Simulation summary

Compound; Space group; System; experiment; Method; Remark; Computed band gap [eV]
AuHg2BSe4; I-4; -; -; SOGGA11-X; -; 1.72
Cd5OS4; I-4m2; -; -; r2SCAN+D3(BJ); -; 1.21
Ag8Al; I4/mmm; -1.5% (110) biaxial strain; -; HSE; -; 0.00
In2Ga2As3Sb; P3m1; +0.5% (0001) biaxial strain; -; GGA-PBEsol; -; 0.00
RbCsMgBrCl3; I4mm; +1% (001) biaxial strain; -; DD-r2SCANH; -; 7.81
Ba2ScAuO4; P4/mmm; -; -; DFT-LDA; -; 1.79
ScHfRhZn; P4mm; -; -; GGA-PBEsol; -; 0.00
LiIrAs2O6; R3; -; -; HSE; doubtful: it relaxed to a cell whose proportions differ from the given one's by over 8%; 2.67
HfSnO4; C2/m; -; -; HISS; -; 5.57
Rb2Li2HfSe4; C222; -; -; HSE; -; 3.52
TiAs; P-6m2; -; TiAs (P63/mmc): band gap 0 eV (metallic, no gap); HSE12s; -; 0.00
Zr3Mg2; R-3m; -; -; DFT-LDA; -; 0.00
rhombohedral LaAlO3; -; uniaxial [0001] strain of -1.6%; unstrained LaAlO3 (perovskite, R-3c): band gap 5.6 eV; GGA-PBEsol; -; 3.90
HfO2; Pnma; -; HfO2 (amorphous): band gap 5.7 eV (electron energy loss spectroscopy); HSE; -; 6.43
Sr3PbS4; Pm-3m; -; -; HSE; -; 1.84
MgV3N; Pm-3m; -; -; HISS+SOC; -; 0.00
Ti3NbC2N2; P4mm; fixed Ti3VC2N2 cell; -; HISS; -; 0.00
MgBeZn4S6; P3m1; -; -; GGA-PBEsol; -; 2.39
NbMoSi4; C2/m; -; -; MS1; -; 0.00
NaCuSe; Cmcm; at 6 GPa; -; HSE; -; 2.34
Ti2TaW2N5; P3m1; -; -; GGA-PBEsol; -; 0.00
Ta5Pd2; I4/mmm; (001) plane strained biaxially by +2.4%, remaining dimensions unchanged; -; HSE; -; 0.00
ordered ZnSe0.6Te0.4; R3m; -; -; optB86b-vdW; -; 0.47
ZnAl2Te4; Fd-3m; -; -; HSE; -; 1.18
MgZn4SeTe4; R3m; at 2 GPa; -; DD-RSH-CAM; -; 2.18
BaAu2PbTe4; I222; fixed BaAu2GeTe4 cell; -; HSE; -; 0.00
CaO; F-43m; -; CaO (rock-salt, Fm-3m): band gap 7.09 eV; DD-r2SCANH; -; 6.27
SiH3I; Pmn21; at 4.5 GPa; -; HSE06+D3; -; 3.35
ScHOSe; P21/m; -; -; HSE; -; 2.32
TiSTe; R-3m; -; -; r2SCAN+D3(BJ); -; 0.00
Pb4CdSTe4; R3m; [11-20], [1-100] shear strain component = +1.2%; -; HSE12s+SOC; -; 0.49
La2Cu2In; Immm; -; -; vdW-DF3-opt1; -; 0.00